First-principles data

Q: What does PET-MAD-S 1.6 (machine-learned potential) give for CaO2Sr (P4/nmm, No. 129) (4 + 4 superlattice)?
A: The isotropic average of the lattice thermal conductivity tensor at 300 K is 6.674 W m-1 K-1, the lattice thermal conductivity κ_⊥ (normal to c) at 300 K is 7.070 W m-1 K-1, the lattice contribution to the c-axis thermal conductivity at 300 K is 5.882 W m-1 K-1 and the κ_l,avg (300 K, no isotope scattering) is 6.702 W m-1 K-1.

Q: What does DFT (r2SCAN) give for rocksalt barium telluride?
A: The isotropic average of the lattice thermal conductivity tensor at 300 K is 8.615 W m-1 K-1 and the κ_l,avg (300 K, no isotope scattering) is 8.923 W m-1 K-1.

Task: estimate the PET-MAD-S 1.6 (machine-learned potential) result for SC16 gallium arsenide (Pa-3, No. 205).
Answer: isotropic average of the lattice thermal conductivity tensor at 300 K 12.44 W m-1 K-1 and κ_l,avg (300 K, no isotope scattering) 12.53 W m-1 K-1
In experiments on GaAs (F-43m), the thermal conductivity is 0.46 W/(cm K) (high resistivity).

Q: What does PET-OMAD-S (machine-learned potential) give for CaCd2Sb2 (P-3m1, No. 164) (remark: doubtful)?
A: The isotropic average of the lattice thermal conductivity tensor at 300 K is 1.533 W m-1 K-1, the lattice thermal conductivity κ_⊥ (normal to c) at 300 K is 1.659 W m-1 K-1, the lattice contribution to the c-axis thermal conductivity at 300 K is 1.281 W m-1 K-1 and the κ_l,avg (300 K, no isotope scattering) is 1.538 W m-1 K-1.
In the lab, it shows a thermal conductivity of 1.06 W/(m K) (295 K, less the electrons' part, measured total less a negligible Wiedemann-Franz part).

Task: estimate the DFT (r2SCAN) result for CdTe2Zn (P-4m2, No. 115).
Answer: isotropic average of the lattice thermal conductivity tensor at 300 K 6.302 W m-1 K-1, lattice thermal conductivity κ_⊥ (normal to c) at 300 K 6.630 W m-1 K-1 and κ_l,avg (300 K, no isotope scattering) 6.460 W m-1 K-1
In the lab, Cd0.5Zn0.5Te (alloy, F-43m) shows a thermal conductivity of 2.473 W/(m K) (295 K, photopyroelectric diffusivity and effusivity).

Task: estimate the DFT (r2SCAN) result for Mg3HgSe4 (P-43m).
Answer: isotropic average of the lattice thermal conductivity tensor at 300 K 3.513 W m-1 K-1 and κ_l,avg (300 K, no isotope scattering) 3.622 W m-1 K-1

Task: estimate the DFT (r2SCAN) result for tin dioxide (Fddd, No. 70).
Answer: isotropic average of the lattice thermal conductivity tensor at 300 K 24.67 W m-1 K-1 and κ_l,avg (300 K, no isotope scattering) 25.38 W m-1 K-1
As measured, SnO2 (P42/mnm) has a thermal conductivity of 30.3 W/(m K) (ceramic, 311 K, 98% SnO2, bulk density 6.62 g/cm3).

Q: What does PET-OMat-S (machine-learned potential) give for Al3GaN4 (C2/m, No. 12) (at 12 GPa)?
A: The isotropic average of the lattice thermal conductivity tensor at 300 K is 28.36 W m-1 K-1 and the κ_l,avg (300 K, no isotope scattering) is 28.59 W m-1 K-1.

Task: estimate the DFT (r2SCAN) result for MgO2Zn (P-6m2, No. 187).
Answer: isotropic average of the lattice thermal conductivity tensor at 300 K 28.61 W m-1 K-1, lattice thermal conductivity κ_⊥ (normal to c) at 300 K 23.38 W m-1 K-1, lattice contribution to the c-axis thermal conductivity at 300 K 39.08 W m-1 K-1 and κ_l,avg (300 K, no isotope scattering) 29.73 W m-1 K-1

Q: What does PET-OMat-S (machine-learned potential) give for Si2Sn (I4_1/amd, No. 141) (-2.25% biaxial strain in the (001) plane)?
A: The isotropic average of the lattice thermal conductivity tensor at 300 K is 34.93 W m-1 K-1, the lattice thermal conductivity κ_⊥ (normal to c) at 300 K is 39.66 W m-1 K-1, the lattice contribution to the c-axis thermal conductivity at 300 K is 25.47 W m-1 K-1 and the κ_l,avg (300 K, no isotope scattering) is 38.98 W m-1 K-1.

Q: What does PET-MAD-S 1.6+D3(BJ) (machine-learned potential) give for SSeSi (Cmmm, No. 65)?
A: The isotropic average of the lattice thermal conductivity tensor at 300 K is 8.357 W m-1 K-1 and the κ_l,avg (300 K, no isotope scattering) is 8.779 W m-1 K-1.

Q: What does PET-OMat-S+D3(BJ) (machine-learned potential) give for aluminum monotelluride (R-3m, No. 166) (started as C2/m)?
A: The isotropic average of the lattice thermal conductivity tensor at 300 K is 6.463 W m-1 K-1, the lattice thermal conductivity κ_⊥ (normal to c) at 300 K is 9.240 W m-1 K-1, the lattice contribution to the c-axis thermal conductivity at 300 K is 0.908 W m-1 K-1 and the κ_l,avg (300 K, no isotope scattering) is 6.720 W m-1 K-1.

Task: estimate the PET-OMAD-S (machine-learned potential) result for Ga2PSb (P-4m2, No. 115).
Answer: isotropic average of the lattice thermal conductivity tensor at 300 K 21.77 W m-1 K-1, lattice thermal conductivity κ_⊥ (normal to c) at 300 K 23.53 W m-1 K-1, lattice contribution to the c-axis thermal conductivity at 300 K 18.25 W m-1 K-1 and κ_l,avg (300 K, no isotope scattering) 22.35 W m-1 K-1

Q: What does DFT (PBEsol) give for aluminum arsenide?
A: The isotropic average of the lattice thermal conductivity tensor at 300 K is 73.57 W m-1 K-1 and the κ_l,avg (300 K, no isotope scattering) is 73.57 W m-1 K-1.
Measurements on AlAs (F-43m) find a thermal conductivity of 0.8 W/(cm K) (300 K).

Q: What does PET-OMAD-S (machine-learned potential) give for ZnO (F-43m)?
A: The isotropic average of the lattice thermal conductivity tensor at 300 K is 50.83 W m-1 K-1 and the κ_l,avg (300 K, no isotope scattering) is 56.35 W m-1 K-1.
In the lab, ZnO (hexagonal, P63mc) shows a thermal conductivity of 54 W/(m K) (300 K, mean over crystal axes).

Q: What does PET-OMat-S (machine-learned potential) give for KPZn (P6_3/mmc, No. 194)?
A: The isotropic average of the lattice thermal conductivity tensor at 300 K is 5.051 W m-1 K-1, the lattice thermal conductivity κ_⊥ (normal to c) at 300 K is 6.532 W m-1 K-1, the lattice contribution to the c-axis thermal conductivity at 300 K is 2.090 W m-1 K-1 and the κ_l,avg (300 K, no isotope scattering) is 5.220 W m-1 K-1.

Q: What does DFT (r2SCAN) give for Mg3O5Zn2 (Immm, No. 71) (at 2 GPa)?
A: The isotropic average of the lattice thermal conductivity tensor at 300 K is 15.15 W m-1 K-1 and the κ_l,avg (300 K, no isotope scattering) is 15.48 W m-1 K-1.

Q: What does DFT (r2SCAN) give for BeMgSe2 (Pmc2_1, No. 26)?
A: The isotropic average of the lattice thermal conductivity tensor at 300 K is 19.40 W m-1 K-1 and the κ_l,avg (300 K, no isotope scattering) is 21.13 W m-1 K-1.

Task: estimate the DFT (r2SCAN) result for MgSe2Zn (R3m, No. 160) (+1.5% biaxial strain in the (0001) plane).
Answer: isotropic average of the lattice thermal conductivity tensor at 300 K 11.73 W m-1 K-1, lattice thermal conductivity κ_⊥ (normal to c) at 300 K 12.17 W m-1 K-1, lattice contribution to the c-axis thermal conductivity at 300 K 10.86 W m-1 K-1 and κ_l,avg (300 K, no isotope scattering) 12.42 W m-1 K-1

Q: What does PET-OMAD-S (machine-learned potential) give for CuKO (I4/mmm, No. 139)?
A: The isotropic average of the lattice thermal conductivity tensor at 300 K is 1.864 W m-1 K-1, the lattice thermal conductivity κ_⊥ (normal to c) at 300 K is 2.004 W m-1 K-1, the lattice contribution to the c-axis thermal conductivity at 300 K is 1.585 W m-1 K-1 and the κ_l,avg (300 K, no isotope scattering) is 1.871 W m-1 K-1.

Task: estimate the DFT (r2SCAN) result for OTe2Zn3 (Cmc2_1, No. 36).
Answer: isotropic average of the lattice thermal conductivity tensor at 300 K 6.000 W m-1 K-1 and κ_l,avg (300 K, no isotope scattering) 6.166 W m-1 K-1

Task: estimate the DFT (r2SCAN) result for SSeZn2 (P-4m2, No. 115) (4 + 4 superlattice) (remark: doubtful).
Answer: isotropic average of the lattice thermal conductivity tensor at 300 K 13.71 W m-1 K-1

Task: estimate the DFT (r2SCAN) result for GeO8Zr3 (C2/m, No. 12) (remark: doubtful).
Answer: isotropic average of the lattice thermal conductivity tensor at 300 K 6.680 W m-1 K-1 and κ_l,avg (300 K, no isotope scattering) 6.729 W m-1 K-1

Q: What does PET-MAD-S 1.6 (machine-learned potential) give for Al5AsP4 (Imm2, No. 44) (at 4 GPa)?
A: The isotropic average of the lattice thermal conductivity tensor at 300 K is 57.48 W m-1 K-1 and the κ_l,avg (300 K, no isotope scattering) is 57.48 W m-1 K-1.